First-principles data

rev-vdW-DF2 predicts that TaSi₄C₂Ge₃ (R3m) has a volume of 16.1 Å³ per atom.

HSE06 hybrid DFT predicts that BaSrHfSnO6 (Pmmm) has a calculated band gap of 4.77 eV.

GGA-PBEsol gives Fe₉PtSn₂ (Cmmm) a density of states within about 0.4 eV of the Fermi level of 0.901 states/eV per atom, a spin polarisation near the Fermi level of -34.02 % and a largest spin moment on one atom of 2.347 μB.

GGA-PBEsol gives Cu4In3GaO8 (P-3m1) an energy of formation of -1.21 eV per atom.

WC predicts that MnSe (R3̄m) (under biaxial strain of -2% in the (0001) plane) (remark: doubtful: it includes the strain energy of another functional's geometry) has an energy relative to the unstrained cell of -3.558 meV/atom.

DFT-LDA predicts that Fe₂CoNi (P4/mmm) (-0.5% strain applied along the [001] axis) has a volume of 10.6 Å³ per atom.

MACE-MPA-0+D3(BJ) (machine-learned potential) gives a two-dimensional (2D) nanosheet of BiSbSe₂Te a mean in-plane Young's modulus of the sheet of 44.20 N/m.

r2SCAN meta-GGA gives rock-salt CaSe a density of 3.766 g/cm³, a mean distance to the nearest neighbour of 2.972 Å, a lattice constant a of 5.944 Å and a mean distance from the Se site to its 6 nearest neighbours of 2.972 Å. Measurements on CaSe (Fm-3m) find a density of 3.8 g/cm³ and a = 5.91 Å (host lattice for dilute Eu2+ doping).

GGA-PBE predicts that δ-NbN (remark: doubtful) has a mean Fermi velocity of 8.397 10⁵ m/s.

r2SCAN+rVV10 gives LaAlO₃ (Imma) (under biaxial strain of -3% in the (001) plane) a calculated band gap of 4.03 eV. When unstrained LaAlO3 (perovskite) is measured, the band gap is 5.6 eV (d-state bandgap).

DFT-LDA predicts that BAs (P63/mmc) (+4.5% uniaxial strain along [11-20]) has a volume of 18.2 Å³ per atom. When unstrained BAs (F-43m) is measured, the volume is 13.63 Å³/atom (diffraction).

GFN1-xTB (tight binding) gives NbTi₅O₁₂ (C2/m) a calculated band gap of 0.00 eV.

GGA-PBE predicts that Rb2CoAs2 (Cmcm) has a net moment of 0.21 μB per atom.

DFT-LDA gives BaAl₄ (I4/mmm) a volume of 22.4 Å³ per atom.

PBEsol+SOC gives a two-dimensional (2D) nanosheet of MgSiTe₃ (remark: doubtful) a work function of 5.49 eV.

GGA-PBEsol predicts that a two-dimensional (2D) nanosheet of GaS (ε_biax = +3% in plane) (remark: doubtful) has a hole mass (harmonic mean over directions) of 2.091 m_e.

WC gives Ta₂HfC₃ (I4/mmm) a density of states within about 0.2 eV of the Fermi level of 0.287 states/eV per atom.

GGA-PBE gives GeSi₄C₅ (I4̄m2) a bulk modulus of 205 GPa.

GGA-PBE gives LaOH (Fddd) (external pressure of 9 GPa) a mean electron mass of 0.53 electron masses.

DFT-LDA gives BaSrTi₂O₆ (Amm2) (+1.5% [001] uniaxial strain, lateral dimensions fixed) a mean electron mass of 0.62 electron masses.

GGA-PBEsol predicts that YScAl₂N₄ (R3̄m) has an energy of formation of -1.51 eV per atom.

rSCAN predicts that TaNbCo₆ (P6̄m2) (+1.5% [112̄0] uniaxial strain, lateral dimensions fixed) has a density of states within about 0.2 eV of the Fermi level of 0.886 states/eV per atom.

GGA-PBEsol gives MoNbAg₂Al₄ (Pmm2) a volume of 15.9 Å³ per atom.

DFT-LDA predicts that HfZr₂TiSi₄ (Pmm2) (external pressure of 4 GPa) has a lattice constant a of 3.725 Å, a lattice constant b of 7.473 Å, a lattice constant c of 4.593 Å, a density of 6.769 g/cm³, a mean distance to the nearest neighbour of 2.633 Å and a shortest distance from Ti to its first shell of neighbours of 2.582 Å.